DFT results

hexagonal yttrium disilicide(11$\bar{2}$0) surface, film 8.1 angstroms in thickness by PBE => theoretical band gap 0.00 eV; vs experimental value: bulk YSi2 (phase not stated): band gap = 0 eV (metallic, no gap)
rhombohedral Zn$_{3}$Hg$_{2}$S$_{5}$(11$\bar{2}$0) surface (space group R3m, rhombohedral), film 5.9 angstroms in thickness by HSEsol => theoretical band gap 2.72 eV
orthorhombic LaSO(110) surface (space group Cmce, orthorhombic), film 5.4 angstroms in thickness by PBE+D3(BJ) => theoretical band gap 2.14 eV; vs experimental value: LaSO (Cmce): optical gap = 2.56 eV (the onset of absorption within the sulphur pairs, at an unstated temperature, by diffuse reflectance, on a powder)
cubic strontium stannate (space group Pm$\bar{3}$m, cubic) by r²SCAN => theoretical band gap 2.15 eV; vs experimental value: SrSnO3 (Pnma): band gap = 3.9 eV (powder, 295 K, UV-Vis-NIR reflectance)
monoclinic CsGeBr$_{2}$Cl(010) surface (space group Cm, monoclinic), film 12.0 angstroms in thickness by HSE06@PBE => theoretical band gap 3.45 eV
Hf2SSe2Te, sheet by HSEsol => theoretical band gap 0.71 eV
rhombohedral SnSb$_{2}$Te$_{4}$ (space group R$\bar{3}$m, rhombohedral), ultrathin sheet, layer count 2 by LDA => theoretical band gap 0.33 eV
PbZnO2 (space group P4mm), sheet, 4 layers by HSE06 => theoretical band gap 0.84 eV